Computed values

Sr2CdWO6 (P2_1/c) | r2SCAN (remark: without LO-TO splitting) | maximum zone-center phonon frequency (no LO-TO splitting) 816 1/cm [lab value: highest zone-centre phonon 824 cm⁻¹ (powder, Raman)]
BaIn6Ge2 (P4/mmm) | r2SCAN | density 6.68 g/cm³ | decomposition energy (negative if stable) 108 meV per atom | E$_{coh}$ 2.87 eV atom⁻¹ | density of states at the Fermi level 0.47 per eV per atom
TlCl$_3$ (C2/m, no. 12) | r2SCAN | high-frequency relative permittivity 3.74
Pb(SCN)2 (#15) | r2SCAN+rVV10 | ε$_s$ 20.7
SrCaRhH$_6$ (F$\bar{4}$3m, no. 216) | PBEsol | E$_{form}$ -0.62 eV atom⁻¹
LiMnP (P4/nmm, no. 129) | r2SCAN+rVV10 | hole effective mass in the heaviest direction 18.59 m_0 | splitting between the top two valence bands at the VBM 0.00 eV | smallest splitting between the lowest and next conduction bands near the conduction band minimum 0.00 eV | minimum energy spacing between the highest and second-highest valence bands near the band edge 0.00 eV
CsCaICl$_2$ (Cmcm, no. 63) | r2SCAN+rVV10 (remark: or more) | hole effective mass in the heaviest direction 50 m_0
Li2TlAlS4 (I-42m) | r2SCAN+rVV10 | V/N 21.2 Å³ per atom
Rb2ZnTiO4 (Pc) | r2SCAN | magnetization M 0.00 μB/atom
BaCaTi2O6 (Amm2) | r2SCAN | E$_{form}$ -3.40 eV atom⁻¹
BaPb$_2$P$_2$ (P$\bar{3}$m1, no. 164) | r2SCAN+rVV10 | density 6.64 g/cm³ | decomposition energy (negative if stable) 15 meV per atom | E$_{coh}$ 3.72 eV atom⁻¹
AgSbS$_2$ (Fdd2, no. 43) | r2SCAN+rVV10 | DOS effective mass of electrons m$_{de}$ 1.84 m_0 | smallest principal value of the conduction-band effective mass tensor 0.21 m_0 | electron effective mass in the heaviest direction 1.10 m_0 | vertical energy gap from the conduction band edge to the next band up 0.13 eV | m*$_{DOS}$,h 0.35 m_0 | lowest hole effective mass in any crystal direction 0.17 m_0